Simulation summary

| formula | space group | system | experimental value | theory | remark | result |
|---|---|---|---|---|---|---|
| TiTaMo₄ intermetallic | P2/m | +1.5% equibiaxial strain in (001), other strain components zero | - | DFT-r2SCAN | - | DOS near EF (about ±0.2 eV) 0.802 states/eV per atom; strain-induced change in total energy 10.23 meV per atom; average in-plane stress (σxx + σyy)/2 (tensile > 0) 7.056 GPa |
| B1 indium nitride | - | - | bulk modulus 170 GPa (rocksalt) | optB88-vdW | - | bulk elastic modulus 157 GPa |
| ordered In₀.₇₅Ga₀.₂₅Te₀.₅Se₀.₅ | P3m1 | - | - | SevenNet-l3i5+D3(BJ) (machine-learned potential) | - | bulk elastic modulus 23 GPa |
| HfSi₂N₄ | Pm | uniaxial strain ε = -3% along [010] | - | HSE06@PBE | - | computed Eg (direct) 3.683 eV |
| rhombohedral lanthanum aluminate | R3̄c | - | band gap 5.6 eV (perovskite) | PBE0@PBE | - | computed Eg (direct) 6.688 eV |
| sodium antimonide | P6₃/mmc | in the unit cell of Na₃As | - | DFT-PBE | without LO-TO splitting | highest phonon wavenumber at q = 0 (without LO–TO splitting) 243 1/cm |
| alpha-gallium | - | uniaxial strain ∥ [010]: -2.4%, transverse dimensions constant | - | MACE-MPA-0 (machine-learned potential) | - | strain-induced change in total energy 3.067 meV per atom; uniaxial tensile stress (negative in compression) -2.062 GPa |
| SiGe | R-3m | - | - | DFT-PBE | - | lowest zone-centre optic mode frequency (negative when imaginary) 84.23 1/cm |
| zinc-blende ZnSe | - | (001) biaxial strain, ε = +0.5% | unstrained ZnSe (F-43m): static permittivity 9.25 (296 K, below 20 Hz, capacitance) | DFT-PBE | doubtful | static dielectric constant κ 11.0 |
| CdZnTe2 | P3m1 | - | - | B3PW91 | - | computed band-gap energy 1.95 eV |
| lanthanum phosphate | I4₁/amd | - | LaPO4 (P21/c): formation enthalpy -1994 kJ/mol, or -3.445 eV/atom (powder, 298 K, oxide melt solution calorimetry) | DFT-PBEsol | - | formation enthalpy -3.12 eV per atom |
| GaAl3N4 | Cm | -0.75% biaxial strain in the (001) plane | - | DFT (LDA) | - | mean atomic volume 10.3 Å³/atom |
| Hf2SnSiO8 | I-4m2 | - | - | DFT-PBEsol | - | modulus of rigidity (Hill average) 68.58 GPa; VRH Young's modulus 185.7 GPa; elastic constant C11 329.0 GPa; elastic constant C12 126.4 GPa; elastic constant C13 144.2 GPa |
| HfVSi₂ (hafnium vanadium silicide) | R3̄m | - | - | DFT-r2SCAN | - | mean atomic volume 15.4 Å³/atom |
| MgZn3O4 | I-42m | +3% biaxial strain in the (100) plane, other dimensions held | Mg0.25Zn0.75O (alloy, wurtzite, P63mc): band gap 3.8 eV (film, 300 K, optical absorption) | HSE06@PBE | - | computed band-gap energy 2.76 eV |
| 2H-SnS2 | P-3m1 | -2.4% biaxial strain in the (0001) plane | - | DFT (LDA) | - | strain-induced change in total energy 12.77 meV per atom; average in-plane stress (σxx + σyy)/2 (tensile > 0) -4.073 GPa |
| W₆MoN₇ (tungsten molybdenum nitride) | Cm | uniaxial strain ε = +0.5% along [010] | - | DFT-PBE | - | DOS near EF (about ±0.4 eV) 0.531 states/eV per atom; strain-induced change in total energy 0.418 meV per atom; uniaxial tensile stress (negative in compression) 2.559 GPa |
| ordered Sn₀.₆₂₅Si₀.₃₇₅ | P4̄3m | in the unit cell of Sn₅Ge₃ | - | DFT-PBEsol | - | polycrystalline P-wave velocity 4.242 km s⁻¹; polycrystalline transverse sound velocity 2.542 km s⁻¹; elastic Debye temperature θD 269.0 K |
| Al3NSb2 | P3m1 | - | - | DFT (LDA) | - | formation enthalpy -0.08 eV per atom |
| orthorhombic barium metaplumbate | - | - | - | HSE06@PBE | - | computed Eg (direct) 0.502 eV |
| Zn₆S₅Se | P4̄m2 | uniaxial strain ε = +4.5% along [110] | - | DFT-PBEsol | - | mean transverse strain ε_trans -1.621 % |
| KTaO3 | Amm2 | - | KTaO3 (Pm-3m): highest zone-centre phonon 546 cm⁻¹ (single crystal, 300 K, hyper-Raman scattering) | DFT-PBE | without LO-TO splitting | highest phonon wavenumber at q = 0 (without LO–TO splitting) 518 1/cm |
| MnVAsSb | P3m1 | - | - | DFT-PBEsol | - | lattice parameter along the a axis 3.639 Å; lattice constant c 5.938 Å; crystal density 7.377 g cm⁻³; avg. NN distance rNN 2.519 Å; distance from antimony to the closest atom in its first coordination shell 2.622 Å; distance from antimony to the furthest atom in its first coordination sphere 2.693 Å |
| InGaS2 | - | sheet, +1% biaxial strain in its plane | - | DFT-PBEsol | doubtful | E_vac − E_VBM 6.47 eV |
| zinc-blende Sn₀.₅Ge₀.₅ | - | - | - | DFT (LDA) | - | mean atomic volume 28.2 Å³/atom |
| HfO2 | P42/nmc | +0.75% biaxial strain in the (001) plane | - | DFT-PBE | - | strain-induced change in total energy 2.003 meV per atom; average in-plane stress (σxx + σyy)/2 (tensile > 0) 4.161 GPa |
| PbHgS2 | R-3m | - | - | PET-MAD-S 1.6 (machine-learned potential) | without LO-TO splitting | highest phonon wavenumber at q = 0 (without LO–TO splitting) 237 1/cm |
| CaAgAs (calcium silver arsenide) | P6̄2m | (0001) biaxial strain, ε = -1.6% | - | DFT-PBE | without LO-TO splitting | highest phonon wavenumber at q = 0 (without LO–TO splitting) 234 1/cm |
| Mg4SnSiO8 | P3m1 | on the lattice of Mg4GeSiO8 | - | DFT-PBE | - | direction-averaged hole mass mh (harmonic mean) 2.866 mₑ |
| Ti₄WCN₄ | Imm2 | - | - | DFT-PBE | - | crystal density 7.508 g cm⁻³; avg. NN distance rNN 2.129 Å; lattice parameter along the a axis 3.014 Å; unit-cell parameter b 4.268 Å; lattice constant c 15.24 Å; average of the 6 shortest interatomic distances from the W site 2.153 Å |
| W₃AlC₂ (tungsten aluminum carbide) | P6₃/mmc | - | - | DFT-PBE | - | DOS near EF (about ±0.4 eV) 0.655 states/eV per atom |
| Al₄GeO₈ | C2/m | in the unit cell of Ga₄GeO₈ | - | revPBE+D3 | - | computed Eg (direct) 2.640 eV |